Simulation summary

According to HSE, InBiO₂S in No. 99 has a calculated Eg of 2.67 eV.

At the r²SCAN level, AuRu in No. 164 shows a ρλ perpendicular to the c-axis of 5.942 10⁻¹⁶ Ω m² and a (ρλ)_c of 22.64 10⁻¹⁶ Ω m².

According to r²SCAN, C in Fd-3m (+1.12% shear strain between [001] and [110]) (remark: without LO-TO splitting) has a highest optical phonon frequency at Γ of 1339 1/cm. Measurements on unstrained C (diamond, Fd-3m) find a highest zone-centre phonon of 1332 cm⁻¹ (single crystal, Raman).

At the GGA-PBEsol level, Au₅CuAs₂ in No. 139 shows an E_form of 0.52 eV/atom.

At the MACE-MPA-0 (machine-learned potential) level, ZrSrO₃ in No. 167 shows a V/N of 14.4 Å³/atom. In experiments on ZrSrO3 (Pnma), the volume is 13.79 Å³/atom (diffraction).

At the MACE-MPA-0 (machine-learned potential) level, CaCo2SiPb in I4mm shows a VRH shear modulus G of 34.43 GPa, a VRH Young's modulus of 87.02 GPa, an elastic tensor component C11 of 106.7 GPa, an elastic tensor component C12 of 46.07 GPa, an elastic tensor component C13 of 46.19 GPa and an elastic tensor component C33 of 72.22 GPa.

According to HSE, Au₃Pd₃Nb₂Mg₄ in No. 139 has a V/N of 16.5 Å³/atom.

According to SCAN, Ga₄Cr in No. 229 (remark: doubtful) has a mean density of states in a window of roughly ±0.4 eV centred on EF of 0.171 states/eV per atom.

According to optB86b-vdW, Ag₃W in No. 47 has a mean density of states in a window of roughly ±0.2 eV centred on EF of 0.598 states/eV per atom and an average Fermi velocity of 3.981 10⁵ m/s.

At the r²SCAN level, RuB in No. 187 (biaxially strained by -1% in the (101̄0) plane) shows a V/N of 9.9 Å³/atom.

At the MACE-MPA-0 (machine-learned potential) level, Zr₄Ti₃HfN₂ in No. 69 shows a V/N of 17.0 Å³/atom.

According to MACE-MPA-0 (machine-learned potential), Cu₂Y₂Mg₂AsP₃ in No. 8 has a transverse wave speed cT in a polycrystalline solid of 2.900 km/s and a Debye temperature ΘD from the average sound velocity of 355.6 K.

At the r²SCAN level, VLi₃S₃Se in No. 160 (remark: doubtful) shows a harmonic average of the effective mass of holes over crystal directions of 1.886 m₀.

According to HISS, Au7Co in Fm-3m (remark: not the ground state) has a calculated Eg of 0.00 eV.

At the r2SCAN+rVV10 level, NbGaO₄ in No. 12 shows a calculated lowest direct band-gap energy E_dir of 4.317 eV.

According to r²SCAN, Sn₂Zn₂Mg₄CaSr in No. 38 has an E_form of -0.36 eV/atom.

At the PET-MAD-S 1.6 (machine-learned potential) level, Zn4STe3 in P3m1 shows a V/N of 26.2 Å³/atom.

At the r²SCAN level, ordered In₀.₈Al₀.₂P in No. 82 shows a lowest optical-branch frequency at the BZ center (negative for an imaginary mode) of 79.70 1/cm, an average lattice thermal conductivity at 300 K of 35.25 W m⁻¹ K⁻¹, a lattice thermal conductivity perpendicular to the c axis at 300 K of 35.44 W m⁻¹ K⁻¹, a κL along the c axis at 300 K of 34.87 W m⁻¹ K⁻¹ and a directionally averaged lattice thermal conductivity at 300 K without isotope scattering of 35.41 W m⁻¹ K⁻¹.

According to AM05, CuAgPS₄ in No. 82 (biaxially strained by -4.5% in the (001) plane, cell otherwise fixed) has a calculated Eg of 0.00 eV.

At the r²SCAN level, InCsBr₃ in No. 44 shows a lowest optical-branch frequency at the BZ center (negative for an imaginary mode) of 24.81 1/cm, an average electronic part of the relative permittivity of 2.822 and an isotropically averaged refractive index n(λ → ∞) of 1.680.

At the GGA-PBEsol level, GaAlFe₄Zr₄ in No. 12 shows a compression modulus of 158 GPa.

According to MACE-MPA-0 (machine-learned potential), MoCrTi in No. 74 has a VRH shear modulus G of 54.15 GPa, a VRH Young's modulus of 147.6 GPa, a Γ-point frequency of the computational cell's topmost phonon branch of 280.0 1/cm, an E_mix (ref. TiCr₂ and TiMo₂, both Fd3̄m) of 45.83 meV per atom, a Poisson's ratio νH in the Hill approximation of 0.363 and a longitudinal sound speed in the polycrystalline material of 5.916 km/s.

At the HSE level, Bi₂ZnSrCs₂ in No. 115 shows a me* of 0.10 m₀.

According to HSE, LiTi₂ in No. 139 has a calculated Eg of 0.00 eV.